We ran r2SCAN on hexagonal Y2Pt3Cu in P63/mmc (remark: metallic, and in good metals electrons carry most of the heat) and found that its bulk over shear modulus is 2.43, its longitudinal sound speed is 4.36 km/s, its transverse sound speed is 2.25 km/s, its mean sound speed is 2.52 km/s, its Debye temperature is 286 K and its minimum lattice thermal conductivity is 0.72 W/(m K). We ran r2SCAN on trigonal Zr3Mn8In in P3m1 (remark: metallic, and in good metals electrons carry most of the heat) and found that its bulk over shear modulus is 1.17, its longitudinal sound speed is 4.88 km/s, its transverse sound speed is 3.08 km/s, its mean sound speed is 3.39 km/s, its Debye temperature is 397 K and its minimum lattice thermal conductivity is 0.95 W/(m K). When trigonal FeMoTe2 in P3m1 is calculated with r²SCAN+rVV10, the bulk over shear modulus is 1.85, the longitudinal sound speed is 3.19 km/s, the transverse sound speed is 1.79 km/s, the mean sound speed is 1.99 km/s, the Debye temperature is 208 K and the minimum lattice thermal conductivity is 0.46 W/(m K). When cubic ScPtCuAl in F-43m is calculated with r2SCAN (remark: metallic, and in good metals electrons carry most of the heat), the bulk over shear modulus is 3.51, the longitudinal sound speed is 4.73 km/s, the transverse sound speed is 2.15 km/s, the mean sound speed is 2.42 km/s, the Debye temperature is 290 K and the minimum lattice thermal conductivity is 0.81 W/(m K). We ran r2SCAN on ScAuSi in P-6m2 (remark: metallic, and in good metals electrons carry most of the heat) and found that its bulk over shear modulus is 1.68, its longitudinal sound speed is 5.14 km/s, its transverse sound speed is 2.96 km/s, its mean sound speed is 3.29 km/s, its Debye temperature is 376 K and its minimum lattice thermal conductivity is 0.91 W/(m K). We ran r2SCAN on orthorhombic PdGeTe in Pca21 (remark: metallic, and in good metals electrons carry most of the heat) and found that its bulk over shear modulus is 2.08, its longitudinal sound speed is 4.40 km/s, its transverse sound speed is 2.38 km/s, its mean sound speed is 2.66 km/s, its Debye temperature is 286 K and its minimum lattice thermal conductivity is 0.67 W/(m K). When rhombohedral lithium hexafluoroniobate (LiNbF6) in R-3 is calculated with r2SCAN, the bulk over shear modulus is 0.66, the longitudinal sound speed is 3.34 km/s, the transverse sound speed is 2.36 km/s, the mean sound speed is 2.56 km/s, the Debye temperature is 322 K and the minimum lattice thermal conductivity is 0.80 W/(m K). When tetragonal Co4CuGa5 in P4/mmm is calculated with r2SCAN (remark: metallic, and in good metals electrons carry most of the heat), the bulk over shear modulus is 2.25, the longitudinal sound speed is 5.46 km/s, the transverse sound speed is 2.88 km/s, the mean sound speed is 3.22 km/s, the Debye temperature is 420 K and the minimum lattice thermal conductivity is 1.2 W/(m K). We ran r²SCAN+U on triclinic Sr6Fe5O15 in P1 and found that its bulk over shear modulus is 1.92, its longitudinal sound speed is 5.74 km/s, its transverse sound speed is 3.18 km/s, its mean sound speed is 3.54 km/s, its Debye temperature is 445 K and its minimum lattice thermal conductivity is 1.2 W/(m K). When triclinic SnVO(PO4) in P-1 is calculated with r²SCAN+U, the bulk over shear modulus is 1.81, the longitudinal sound speed is 5.53 km/s, the transverse sound speed is 3.12 km/s, the mean sound speed is 3.47 km/s, the Debye temperature is 443 K and the minimum lattice thermal conductivity is 1.2 W/(m K). We ran r2SCAN on triclinic Li11Nb12O36 in P1 and found that its bulk over shear modulus is 1.69, its longitudinal sound speed is 6.56 km/s, its transverse sound speed is 3.78 km/s, its mean sound speed is 4.19 km/s, its Debye temperature is 565 K and its minimum lattice thermal conductivity is 1.6 W/(m K). We ran r2SCAN on B2 cobalt monosilicide (remark: metallic, and in good metals electrons carry most of the heat) and found that its bulk over shear modulus is 2.34, its longitudinal sound speed is 7.03 km/s, its transverse sound speed is 3.67 km/s, its mean sound speed is 4.11 km/s, its Debye temperature is 558 K and its minimum lattice thermal conductivity is 1.7 W/(m K). In the lab, CoSi (P213) shows a Debye temperature of 625 K (single crystal, from elastic constants, from measured low-temperature elastic constants). We ran r2SCAN on tetragonal Ba2MgZn4Ge3 in P-4m2 (remark: metallic, and in good metals electrons carry most of the heat) and found that its bulk over shear modulus is 1.51, its longitudinal sound speed is 4.18 km/s, its transverse sound speed is 2.48 km/s, its mean sound speed is 2.75 km/s, its Debye temperature is 291 K and its minimum lattice thermal conductivity is 0.64 W/(m K). We ran r²SCAN+rVV10 on monoclinic C10H14ClNO3 in P21 and found that its bulk over shear modulus is 2.89, its longitudinal sound speed is 3.65 km/s, its transverse sound speed is 1.78 km/s, its mean sound speed is 1.99 km/s, its Debye temperature is 282 K and its minimum lattice thermal conductivity is 0.91 W/(m K). We ran r2SCAN on rhombohedral Sc4CoRh2Ga in R-3m (remark: metallic, and in good metals electrons carry most of the heat) and found that its bulk over shear modulus is 2.11, its longitudinal sound speed is 5.53 km/s, its transverse sound speed is 2.98 km/s, its mean sound speed is 3.33 km/s, its Debye temperature is 385 K and its minimum lattice thermal conductivity is 0.97 W/(m K). When tetragonal SrZnSn3 in I4mm is calculated with r2SCAN (remark: metallic, and in good metals electrons carry most of the heat), the bulk over shear modulus is 5.17, the longitudinal sound speed is 3.12 km/s, the transverse sound speed is 1.23 km/s, the mean sound speed is 1.39 km/s, the Debye temperature is 137 K and the minimum lattice thermal conductivity is 0.34 W/(m K). We ran r²SCAN+U on monoclinic W4O4(PO4)5 in Cc and found that its bulk over shear modulus is 1.60, its longitudinal sound speed is 4.77 km/s, its transverse sound speed is 2.79 km/s, its mean sound speed is 3.09 km/s, its Debye temperature is 378 K and its minimum lattice thermal conductivity is 0.97 W/(m K). We ran r²SCAN+rVV10 on monoclinic thallium gallium sulfide and found that its bulk over shear modulus is 3.52, its longitudinal sound speed is 3.09 km/s, its transverse sound speed is 1.40 km/s, its mean sound speed is 1.58 km/s, its Debye temperature is 162 K and its minimum lattice thermal conductivity is 0.39 W/(m K). When La2MgGa4Al3 in P-4m2 is calculated with r2SCAN (remark: metallic, and in good metals electrons carry most of the heat), the bulk over shear modulus is 1.78, the longitudinal sound speed is 4.86 km/s, the transverse sound speed is 2.75 km/s, the mean sound speed is 3.06 km/s, the Debye temperature is 330 K and the minimum lattice thermal conductivity is 0.76 W/(m K). When tetragonal Ni9Ge2Si in P4/mmm is calculated with r2SCAN (remark: metallic, and in good metals electrons carry most of the heat), the bulk over shear modulus is 2.14, the longitudinal sound speed is 6.35 km/s, the transverse sound speed is 3.41 km/s, the mean sound speed is 3.81 km/s, the Debye temperature is 512 K and the minimum lattice thermal conductivity is 1.5 W/(m K). We ran r²SCAN+rVV10 on triclinic C8H7O9Tb in P-1 and found that its bulk over shear modulus is 1.77, its longitudinal sound speed is 4.96 km/s, its transverse sound speed is 2.82 km/s, its mean sound speed is 3.13 km/s, its Debye temperature is 445 K and its minimum lattice thermal conductivity is 1.3 W/(m K). We ran r²SCAN+rVV10 on rhombohedral AgTeSe in R3m (remark: metallic, and in good metals electrons carry most of the heat) and found that its bulk over shear modulus is 5.69, its longitudinal sound speed is 3.24 km/s, its transverse sound speed is 1.22 km/s, its mean sound speed is 1.39 km/s, its Debye temperature is 137 K and its minimum lattice thermal conductivity is 0.35 W/(m K). We ran r2SCAN on trigonal AgScS2 in P3m1 and found that its bulk over shear modulus is 3.60, its longitudinal sound speed is 4.85 km/s, its transverse sound speed is 2.18 km/s, its mean sound speed is 2.46 km/s, its Debye temperature is 266 K and its minimum lattice thermal conductivity is 0.68 W/(m K). When rhombohedral MgCr2HfS6 in R3 is calculated with r2SCAN, the bulk over shear modulus is 1.98, the longitudinal sound speed is 5.88 km/s, the transverse sound speed is 3.23 km/s, the mean sound speed is 3.60 km/s, the Debye temperature is 403 K and the minimum lattice thermal conductivity is 0.97 W/(m K). When trigonal SrVAsO6 in P-31c is calculated with r2SCAN, the bulk over shear modulus is 2.37, the longitudinal sound speed is 6.37 km/s, the transverse sound speed is 3.31 km/s, the mean sound speed is 3.71 km/s, the Debye temperature is 474 K and the minimum lattice thermal conductivity is 1.3 W/(m K). When tetragonal Sc2RuPt3Si4 in P-4m2 is calculated with r2SCAN (remark: metallic, and in good metals electrons carry most of the heat), the bulk over shear modulus is 2.97, the longitudinal sound speed is 5.36 km/s, the transverse sound speed is 2.58 km/s, the mean sound speed is 2.90 km/s, the Debye temperature is 343 K and the minimum lattice thermal conductivity is 0.92 W/(m K). When tetragonal La2Mn3CuGe4 in P-4m2 is calculated with r2SCAN (remark: metallic, and in good metals electrons carry most of the heat), the bulk over shear modulus is 1.52, the longitudinal sound speed is 4.80 km/s, the transverse sound speed is 2.85 km/s, the mean sound speed is 3.15 km/s, the Debye temperature is 350 K and the minimum lattice thermal conductivity is 0.81 W/(m K). When orthorhombic La2Mg4PdAg in Amm2 is calculated with r2SCAN (remark: metallic, and in good metals electrons carry most of the heat), the bulk over shear modulus is 2.09, the longitudinal sound speed is 4.12 km/s, the transverse sound speed is 2.23 km/s, the mean sound speed is 2.49 km/s, the Debye temperature is 255 K and the minimum lattice thermal conductivity is 0.56 W/(m K). We ran r2SCAN on rhombohedral BaSc2Ni9 in R-3m (remark: metallic, and in good metals electrons carry most of the heat) and found that its bulk over shear modulus is 2.64, its longitudinal sound speed is 5.16 km/s, its transverse sound speed is 2.59 km/s, its mean sound speed is 2.90 km/s, its Debye temperature is 359 K and its minimum lattice thermal conductivity is 0.99 W/(m K). When tetragonal Zr3Pd4Bi2Sb2 in I-42m is calculated with r2SCAN, the bulk over shear modulus is 2.52, the longitudinal sound speed is 4.31 km/s, the transverse sound speed is 2.20 km/s, the mean sound speed is 2.46 km/s, the Debye temperature is 256 K and the minimum lattice thermal conductivity is 0.59 W/(m K). When hexagonal GdCu5 in P6/mmm is calculated with r2SCAN (remark: metallic, and in good metals electrons carry most of the heat), the bulk over shear modulus is 2.69, the longitudinal sound speed is 4.50 km/s, the transverse sound speed is 2.24 km/s, the mean sound speed is 2.52 km/s, the Debye temperature is 306 K and the minimum lattice thermal conductivity is 0.83 W/(m K). When rhombohedral SrY3Rh8 in R3m is calculated with r2SCAN (remark: metallic, and in good metals electrons carry most of the heat), the bulk over shear modulus is 2.64, the longitudinal sound speed is 5.03 km/s, the transverse sound speed is 2.53 km/s, the mean sound speed is 2.83 km/s, the Debye temperature is 323 K and the minimum lattice thermal conductivity is 0.82 W/(m K).